DFT (PBEsol) gives a (111) film of Cd (about 13 Å thick, with Sb for the outermost Cd) (remark: doubtful) a thickness excluding van der Waals radii of 10.60 Å.
WC predicts that a neutral F vacancy (site 2 of 4) in NaSb3F10 [P63] (28-atom cell) has a total spin moment m$_s$ of the cell of 1 μ_B and a maximum spin magnetic moment on a single atom of 0.777 μ_B.
WC gives Ga$_6$PN$_5$ [P31m, trigonal] (remark: doubtful: it includes the strain energy of another functional's geometry) a ΔE$_f$ of -0.58 eV per atom.
DFT-LDA gives MnPd$_4$Zn [P2$_1$/m, monoclinic] (remark: not the ground state; doubtful: it includes the strain energy of another functional's geometry) a ΔE$_f$ of -0.22 eV per atom.
DFT (PBEsol) gives the (001) surface of GaCl2 [Pnna] (9.5 Å film) an average nearest-neighbor distance of 2.302 Å, a separation of the film's two opposite outermost atomic planes of 8.404 Å and a closest atom–atom distance of 2.181 Å.
DFT (PBEsol) gives the rock-salt niobium carbide (001) surface (8.9 Å thick film) a DOS within ~0.2 eV of E$_F$ of 0.395 states/eV per atom.
DFT (PBEsol) gives substitutional P on the Te site (P$_{Te}$) (site 1 of 5) in a sheet of BiSb$_3$SeTe$_5$ (20% P substitution) (remark: doubtful) an E$_{vac}$ − E$_F$ of 5.11 eV.
r2SCAN0+D4 gives the ordered In$_{0.2}$Ga$_{0.4}$Al$_{0.4}$Sb (11$\bar{2}$0) surface [R3m, rhombohedral] (4.4 Å thick film) an electron affinity χ of 3.22 eV.
Measurements on NaBr (Fm-3m) find a shear modulus of 11.6 GPa, a Young's modulus of 29.26 GPa (NaCl structure, polycrystal, 298 K, Voigt-Reuss-Hill average of single-crystal constants, from single-crystal elastic constants), a C11 of 39.7 GPa (300 K), a C12 of 10.13 GPa (NaCl type, single crystal, 298 K, adiabatic) and a C44 of 9.7 GPa (rock-salt, single crystal, 293 K). vdW-DF-cx gives rock-salt NaBr [Fm-3m] a harmonic mean of the directional hole effective masses of 1.035 m_e, a Voigt–Reuss–Hill shear modulus of 12.12 GPa, a modulus of elasticity (Hill average) of 30.38 GPa, an elastic stiffness coefficient c$_{11}$ of 47.16 GPa, an elastic stiffness coefficient c$_{12}$ of 7.25 GPa and an elastic stiffness coefficient c$_{44}$ of 8.57 GPa.
DFT (PBE) gives the TaMoN (100) surface [P4/nmm, tetragonal] (4.6 Å thick film) an E$_{vac}$ − E$_F$ of 4.10 eV.
When LaOF (R-3m) is measured, the formation enthalpy is -1211 kJ/mol (powder, 298 K, oxide melt drop solution calorimetry). WC gives rhombohedral LaOF [R-3m] a ΔE$_f$ of -4.01 eV per atom.
DFT-LDA gives a neutral Cd vacancy defect (Vac$_{Cd}$) (site 3 of 5) in Cd$_5$HgS$_6$ [Pm, monoclinic] (supercell size: 24 atoms, reference: pure elements) (remark: doubtful: it includes the strain energy of another functional's geometry) a formation energy of 3.93 eV.